tetragonal RhCo$_2$Pt$_3$ in #123, (101) surface plane, 10.6 Å thick film by PBE -> average nearest-neighbour interatomic distance 2.577 angstrom, film thickness measured between the outermost atomic centers 9.392 angstrom, shortest nearest-neighbor distance 2.374 angstrom
trigonal PdTeSe in #156, (11$\bar{2}$0) surface plane, 5.9 Å thick film by r2SCAN+rVV10 -> theoretical bandgap 0.00 eV
orthorhombic Mg$_3$AsP in #67 by rSCAN -> atomic volume 22.4 Å^3/atom
orthorhombic antimony(III) sulfide (Sb$_2$S$_3$) in #62, two-dimensional (2D) nanosheet, 3 layers thick by HSE06@PBE (remark: doubtful: the step to a band edge, which was taken from another method's bands, may not hold here) -> theoretical bandgap 1.77 eV; vs observed: bulk Sb2S3 (orthorhombic stibnite, Pnma): band gap 1.7 eV (single crystal, optical absorption)
fcc iron, (001) surface plane, 14.0 Å thick film by PBEsol (remark: not the ground state) -> magnetic moment 2.44 Bohr magnetons per atom
calcium fluoride (CaF$_2$), slab cut parallel to the (111) plane, roughly 13 angstroms thick by HSE06@PBE -> theoretical E$_g$ (direct) 8.888 eV
In2AlGaAs3Sb in Pm, neutral Sb vacancy, 32-atom cell by LDA (remark: doubtful) -> total spin magnetic moment of the cell 0.142 μ_B, maximum spin magnetic moment on a single atom 0.023 μ_B
zincospiroffite (Zn$_2$Te$_3$O$_8$), (001) surface plane, 11.5 Å thick film by PBEsol -> valence band maximum below the vacuum level 5.85 eV
tetragonal Na$_2$HgSI in #123 by WC -> G$_H$ 9.21 GPa, VRH Young's modulus 24.40 GPa
rock-salt LuBi in Fm-3m, (001) surface, 6.1 Å film by r²SCAN (remark: doubtful) -> density of states within about 0.2 eV of the Fermi energy 0.056 states/eV per atom
cubic CoNiAl$_2$ in #225, silver substituting for cobalt, 1 in every 8 substituted by PBE -> a 5.802 angstrom, average of the 8 shortest interatomic distances from the doping site 2.608 angstrom, change in average atomic volume 2.310 %
Na$_2$ReI$_6$, two-dimensional (2D) nanosheet by PBE -> maximum spin magnetic moment on a single atom 2.302 μ_B